{"formula": "ScSb3Se4Te2", "sg": "R3m", "xc": "PBE+D3(BJ)", "unit-cell edge length a [angstrom]": 4.046, "cell length c [angstrom]": 57.37, "D_calc [g cm⁻³]": 6.010, "nearest-neighbor distance averaged over all atoms [angstrom]": 2.850, "distance from scandium to the closest atom in its first coordination shell [angstrom]": 2.671, "maximum first-shell Sc–neighbour separation r_max [angstrom]": 2.836}
{"formula": "GeSb2Se2Te2", "sg": "R3m", "case": "+0.8% biaxial strain in the (0001) plane", "xc": "rev-vdW-DF2", "unit-cell edge length a [angstrom]": 4.195, "cell length c [angstrom]": 39.53, "D_calc [g cm⁻³]": 6.032, "nearest-neighbor distance averaged over all atoms [angstrom]": 2.886, "distance from tellurium to the closest atom in its first coordination shell [angstrom]": 2.827, "maximum first-shell Te–neighbour separation r_max [angstrom]": 3.193}
{"formula": "BiFeO3", "sg": "R3c", "case": "under biaxial strain of -1% in the (0001) plane", "xc": "DFT-PBEsol", "remark": "not the ground state", "unit-cell edge length a [angstrom]": 5.399, "cell length c [angstrom]": 13.52, "D_calc [g cm⁻³]": 9.135, "nearest-neighbor distance averaged over all atoms [angstrom]": 2.018, "distance from iron to the closest atom in its first coordination shell [angstrom]": 1.932, "maximum first-shell Fe–neighbour separation r_max [angstrom]": 1.971, "measured": "unstrained BiFeO3 (rhombohedral R3c): density = 8.33 g/cm³ (powder, X-ray density, XRD Rietveld); unstrained BiFeO3 (rhombohedrally distorted perovskite, R3c): a = 5.57, c = 13.9 Å (298 K, hexagonal axes)"}
{"formula": "NbWS3Te", "sg": "P3m1", "case": "under biaxial strain of +3% in the (0001) plane", "xc": "PBE+D3(BJ)", "unit-cell edge length a [angstrom]": 3.324, "cell length c [angstrom]": 12.51, "D_calc [g cm⁻³]": 6.943, "nearest-neighbor distance averaged over all atoms [angstrom]": 2.498, "distance from tellurium to the closest atom in its first coordination shell [angstrom]": 2.791, "maximum first-shell Te–neighbour separation r_max [angstrom]": 2.791}
{"formula": "PbTiO2S", "sg": "P4/mmm", "xc": "DFT-PBEsol", "unit-cell edge length a [angstrom]": 3.928, "cell length c [angstrom]": 4.897, "D_calc [g cm⁻³]": 7.013, "nearest-neighbor distance averaged over all atoms [angstrom]": 2.224, "distance from sulfur to the closest atom in its first coordination shell [angstrom]": 2.449, "maximum first-shell S–neighbour separation r_max [angstrom]": 2.449}
{"formula": "Fe5Si3", "sg": "P63/mcm", "case": "under biaxial strain of -3.6% in the (0001) plane", "xc": "DFT-PBEsol", "unit-cell edge length a [angstrom]": 6.379, "cell length c [angstrom]": 4.752, "D_calc [g cm⁻³]": 7.209, "nearest-neighbor distance averaged over all atoms [angstrom]": 2.235, "distance from silicon to the closest atom in its first coordination shell [angstrom]": 2.219, "maximum first-shell Si–neighbour separation r_max [angstrom]": 2.698, "measured": "unstrained Fe5Si3 (Mn5Si3 type, P63/mcm): a = 6.755, c = 4.717 Å; unstrained Fe5Si3 (hexagonal, P63/mcm): density = 6.55 g/cm³"}
{"formula": "Al2B3N5", "sg": "R3m", "case": "-1.5% [0001] uniaxial strain", "xc": "DFT-PBEsol", "unit-cell edge length a [angstrom]": 2.790, "cell length c [angstrom]": 33.79, "D_calc [g cm⁻³]": 3.422, "nearest-neighbor distance averaged over all atoms [angstrom]": 1.611, "distance from boron to the closest atom in its first coordination shell [angstrom]": 1.506, "maximum first-shell B–neighbour separation r_max [angstrom]": 1.692}
{"formula": "ordered W0.75Mo0.25S2", "sg": "Imm2", "case": "-3% [100] uniaxial strain", "xc": "PBE+D3(BJ)", "unit-cell edge length a [angstrom]": 3.058, "b [angstrom]": 24.32, "cell length c [angstrom]": 5.494, "D_calc [g cm⁻³]": 7.349, "nearest-neighbor distance averaged over all atoms [angstrom]": 2.390, "distance from sulfur to the closest atom in its first coordination shell [angstrom]": 2.385}
{"formula": "Cs2AgTaS4", "sg": "Fddd", "case": "+2% [001] uniaxial strain", "xc": "DFT-PBEsol", "unit-cell edge length a [angstrom]": 5.872, "b [angstrom]": 13.97, "cell length c [angstrom]": 24.89, "D_calc [g cm⁻³]": 4.445, "nearest-neighbor distance averaged over all atoms [angstrom]": 2.625, "distance from tantalum to the closest atom in its first coordination shell [angstrom]": 2.290, "measured": "Cs2AgTaS4 (Fddd): a = 5.976, b = 14.098, c = 24.61 Å (diffraction, on the paper's own axes)"}
{"formula": "Y2NF2Br", "sg": "P-6m2", "xc": "DFT (LDA)", "unit-cell edge length a [angstrom]": 3.870, "cell length c [angstrom]": 15.36, "D_calc [g cm⁻³]": 5.165, "nearest-neighbor distance averaged over all atoms [angstrom]": 2.341}
{"formula": "4H-SiC", "sg": "P63mc", "case": "started as P63mc (form 1)", "xc": "DFT-PBE", "unit-cell edge length a [angstrom]": 3.094, "cell length c [angstrom]": 10.13, "D_calc [g cm⁻³]": 3.172, "nearest-neighbor distance averaged over all atoms [angstrom]": 1.894, "minimum Si–neighbor distance d_min [angstrom]": 1.893, "measured": "a = 3.07, c = 10.1 Å (4H, 300 K), density = 3.21 g/cm³ (mixed 4H and 6H, ceramic, sintered with 1.5 wt% C added, about 0.6 wt% O in powder)"}
{"formula": "Ag3Cu3Sn2", "sg": "Pm", "case": "+2% biaxial strain in the (001) plane", "xc": "DFT-PBE", "unit-cell edge length a [angstrom]": 5.040, "b [angstrom]": 4.609, "cell length c [angstrom]": 5.938, "D_calc [g cm⁻³]": 9.050, "nearest-neighbor distance averaged over all atoms [angstrom]": 2.742, "distance from copper to the closest atom in its first coordination shell [angstrom]": 2.645}
{"formula": "HfO2", "sg": "P42/nmc", "case": "+1% biaxial strain in the (001) plane", "xc": "DFT-PBEsol", "unit-cell edge length a [angstrom]": 3.588, "cell length c [angstrom]": 5.111, "D_calc [g cm⁻³]": 10.63, "nearest-neighbor distance averaged over all atoms [angstrom]": 2.067, "distance from hafnium to the closest atom in its first coordination shell [angstrom]": 2.067, "maximum first-shell Hf–neighbour separation r_max [angstrom]": 2.067, "measured": "unstrained HfO2 (tetragonal, P42/nmc): density = 10 g/cm³"}
{"formula": "Ca4CI4", "sg": "I4/mmm", "xc": "DFT-PBEsol", "unit-cell edge length a [angstrom]": 5.334, "cell length c [angstrom]": 17.95, "D_calc [g cm⁻³]": 4.421, "nearest-neighbor distance averaged over all atoms [angstrom]": 2.899}
{"formula": "HgSnAsBi", "sg": "R3m", "xc": "DFT-PBE", "unit-cell edge length a [angstrom]": 4.585, "cell length c [angstrom]": 23.25, "D_calc [g cm⁻³]": 7.100, "nearest-neighbor distance averaged over all atoms [angstrom]": 2.767, "distance from tin to the closest atom in its first coordination shell [angstrom]": 2.813, "maximum first-shell Sn–neighbour separation r_max [angstrom]": 2.959}
{"formula": "TiV2Co20Si6", "sg": "Fm-3m", "xc": "DFT-PBE", "unit-cell edge length a [angstrom]": 11.02}
{"formula": "Sn2GeTe3", "sg": "P-3m1", "case": "+1.6% [1-100] uniaxial strain", "xc": "DFT-PBE", "unit-cell edge length a [angstrom]": 4.473, "cell length c [angstrom]": 10.80, "D_calc [g cm⁻³]": 6.203, "nearest-neighbor distance averaged over all atoms [angstrom]": 3.112, "distance from tellurium to the closest atom in its first coordination shell [angstrom]": 3.041, "maximum first-shell Te–neighbour separation r_max [angstrom]": 3.195}
{"formula": "In3PSb2", "sg": "Imm2", "xc": "DFT-PBEsol", "unit-cell edge length a [angstrom]": 4.458, "b [angstrom]": 13.38, "cell length c [angstrom]": 6.290, "D_calc [g cm⁻³]": 5.478, "nearest-neighbor distance averaged over all atoms [angstrom]": 2.643, "distance from antimony to the closest atom in its first coordination shell [angstrom]": 2.798}
{"formula": "Bi2RuFeO6", "sg": "R3", "xc": "DFT-PBE", "unit-cell edge length a [angstrom]": 5.665, "cell length c [angstrom]": 13.85, "D_calc [g cm⁻³]": 8.683, "nearest-neighbor distance averaged over all atoms [angstrom]": 2.088}
{"formula": "GaN", "sg": "P63/mmc", "case": "at a pressure of 3 GPa", "xc": "rVV10", "unit-cell edge length a [angstrom]": 3.213, "cell length c [angstrom]": 6.559, "D_calc [g cm⁻³]": 4.742, "nearest-neighbor distance averaged over all atoms [angstrom]": 1.855, "distance from nitrogen to the closest atom in its first coordination shell [angstrom]": 1.855, "maximum first-shell N–neighbour separation r_max [angstrom]": 1.855, "measured": "GaN (P63mc) at ambient pressure: density = 6.095 g/cm³"}
{"formula": "ZrWTi2C4", "sg": "R-3m", "case": "under biaxial strain of -3% in the (0001) plane", "xc": "DFT-PBEsol", "unit-cell edge length a [angstrom]": 3.017, "cell length c [angstrom]": 31.17, "D_calc [g cm⁻³]": 8.493, "nearest-neighbor distance averaged over all atoms [angstrom]": 2.149, "distance from titanium to the closest atom in its first coordination shell [angstrom]": 2.120, "maximum first-shell Ti–neighbour separation r_max [angstrom]": 2.161}
{"formula": "MoSiC2", "sg": "P63mc", "xc": "DFT-PBE", "unit-cell edge length a [angstrom]": 3.114, "cell length c [angstrom]": 11.18, "D_calc [g cm⁻³]": 5.237, "nearest-neighbor distance averaged over all atoms [angstrom]": 1.937, "distance from silicon to the closest atom in its first coordination shell [angstrom]": 1.885, "maximum first-shell Si–neighbour separation r_max [angstrom]": 1.955}
{"formula": "CaV2F8", "sg": "I4/mmm", "xc": "PBE+U", "unit-cell edge length a [angstrom]": 4.975, "cell length c [angstrom]": 11.00}
{"formula": "SnGe2Se2Te", "sg": "P3m1", "case": "+0.75% [11-20] uniaxial strain", "xc": "DFT-PBE", "unit-cell edge length a [angstrom]": 4.149, "cell length c [angstrom]": 10.68, "D_calc [g cm⁻³]": 5.708, "nearest-neighbor distance averaged over all atoms [angstrom]": 2.796, "distance from tellurium to the closest atom in its first coordination shell [angstrom]": 2.838, "maximum first-shell Te–neighbour separation r_max [angstrom]": 2.850}